DFT results

With HSE06+D3, we obtain for monoclinic Cr1 Fe1 N4 Sc2 (C2) a magnetic moment of 0.00 Bohr magnetons per atom. Calculations on monoclinic N2 O2 S3 (C2/c) with r2SCAN+D4 yield a volumetric mass density of 2.16 g/cm³ and a decomposition energy ΔE_d (compound minus competing phases) of 313 meV atom⁻¹. Calculations on tetragonal ordered In₀.₅Al₀.₅P (I-42d) with r2SCAN+rVV10 yield a V/N of 22.8 Å³ per atom. With GGA-PBE, we obtain for orthorhombic B5 Mg1 Nb2 (Cmcm) a V/N of 9.8 Å³ per atom. With r²SCAN, we obtain for cubic Na6 O9 S2 (Fm-3m) a volumetric mass density of 2.57 g/cm³, a decomposition energy ΔE_d (compound minus competing phases) of -13 meV atom⁻¹ and a cohesive energy E_c of 4.11 eV/atom. Calculations on LiF (Fm-3m) with the RPA on the volume (on PBEsol's orbitals) yield a volume in the random-phase approximation of 8.01 Å³ per atom. In the lab, it shows a volume of 8.17 Å³/atom (diffraction). With r²SCAN, we obtain for tetragonal Bi2 Pd1 (I4/mmm) a rigidity modulus of 13 GPa and a Young modulus of 37 GPa. Calculations on monoclinic As2 La1 (P2₁/c) with HSE yield a calculated band-gap energy of 0.40 eV. Calculations on a (01-11)-oriented surface of trigonal Al2 Ge2 Mg1 (P-3m1) with r²SCAN yield an electron work function of 3.83 eV. Calculations on orthorhombic B5 Pt1 Sc2 Ti2 (Cmcm) with r²SCAN (remark: the magnetic order is undecided) yield a magnetic moment of 0.10 Bohr magnetons per atom. With r2SCANh, we obtain for H-LaBO₃ (P2₁/m) a calculated minimum direct energy gap of 6.21 eV, a volumetric mass density of 5.13 g/cm³ and a decomposition energy ΔE_d (compound minus competing phases) of 16 meV atom⁻¹. In the lab, LaBO3 (P21/m) shows a density of 5.12 g/cm³ (high-temperature monoclinic, X-ray density). With GGA-PBE, we obtain for rhombohedral Cu1 F6 Ga1 (R32) a V/N of 12.4 Å³ per atom. Calculations on Mn3ScAl4O12 (Im-3) with r2SCAN+U yield a volumetric mass density of 4.67 g/cm³ and a decomposition energy ΔE_d (compound minus competing phases) of 50 meV atom⁻¹. Calculations on trigonal Ag2 Br6 Pd1 (P-31m) with HSEsol yield a V/N of 24.8 Å³ per atom. With r2SCAN+U, we obtain for monoclinic Ag1 Cr1 F5 (C2/c) a magnetic moment of 0.57 Bohr magnetons per atom. Calculations on rhombohedral Gd1 Mg4 (R-3m) with GGA-PBE yield a volumetric mass density of 3.38 g/cm³, a decomposition energy ΔE_d (compound minus competing phases) of 47 meV atom⁻¹, a cohesive energy E_c of 1.96 eV/atom and a density of states at the Fermi level of 0.60 per eV per atom. Calculations on trigonal Ga1 H4 Na1 (P3₁21) with r²SCAN yield a rigidity modulus of 8.7 GPa and a Young modulus of 22 GPa. With GGA-PBE, we obtain for orthorhombic antiperovskite Ca₃PN a magnetic moment of 0.00 Bohr magnetons per atom. With r²SCAN, we obtain for tetragonal Cu1 Sb3 Ti2 (P-4m2) a V/N of 19.8 Å³ per atom. In experiments on Cu1 Sb3 Ti2 (P-4m2), the volume is 22.18 Å³/atom (diffraction). Calculations on hexagonal Gd1 Ir1 Sn1 (P-62m) with r2SCAN+rVV10 yield a volumetric mass density of 12.24 g/cm³, a cohesive energy E_c of 6.01 eV/atom and a density of states at the Fermi level of 0.54 per eV per atom. With r2SCAN+U+rVV10, we obtain for orthorhombic Cl3 K1 Ni1 (Pnma) a V/N of 21.8 Å³ per atom. As measured, Cl3 K1 Ni1 (P63cm) has a volume of 23.80 Å³/atom (diffraction). Calculations on monoclinic As1 Mn1 Na1 O4 (Pc) with r2SCAN+U yield a formation energy per atom of -1.86 eV/atom. With r²SCAN, we obtain for cubic Ba2 Fe1 Mg1 O6 (Fm-3m) a V/N of 12.6 Å³ per atom. Calculations on triclinic Cd13 Sb10 (P1) with r2SCAN+rVV10 yield a calculated band-gap energy of 0.40 eV. Calculations on orthorhombic Mn2 Pt3 Sb3 Ti1 (C222) with r²SCAN yield a largest atomic magnetic moment of 4.26 Bohr magnetons, a magnetic polarization J of 0.58 T, a spin polarization ratio at the Fermi energy (absolute value) of 100 % and an energy by which FM order is favored over the best competing order of 24 meV per magnetic atom. With r²SCAN, we obtain for monoclinic Hf1 Os1 Pt1 Si1 (C2/m) a volumetric mass density of 15.75 g/cm³, a decomposition energy ΔE_d (compound minus competing phases) of 55 meV atom⁻¹, a cohesive energy E_c of 7.05 eV/atom and a density of states at the Fermi level of 0.60 per eV per atom. With r²SCAN, we obtain for HfZr2Te3S2 (R-3m) a V/N of 26.6 Å³ per atom. With r²SCAN, we obtain for orthorhombic B1 C2 V1 W6 (Cmc2₁) a rigidity modulus of 132 GPa and a Young modulus of 350 GPa. With r²SCAN, we obtain for rhombohedral Hf2 Ni9 Sc1 (R-3m) a V/N of 12.5 Å³ per atom. With r2SCAN+rVV10, we obtain for monoclinic Be1 Rb1 Sb1 (C2/m) a volumetric mass density of 3.87 g/cm³, a decomposition energy ΔE_d (compound minus competing phases) of 31 meV atom⁻¹ and a cohesive energy E_c of 2.85 eV/atom. Calculations on Tm3ScS6 (R3) with r²SCAN yield a decomposition energy ΔE_d (compound minus competing phases) of 19 meV atom⁻¹. With r²SCAN, we obtain for Li2ReO3 (R-3c) a volumetric mass density of 7.83 g/cm³, a decomposition energy ΔE_d (compound minus competing phases) of 116 meV atom⁻¹ and a cohesive energy E_c of 5.05 eV/atom.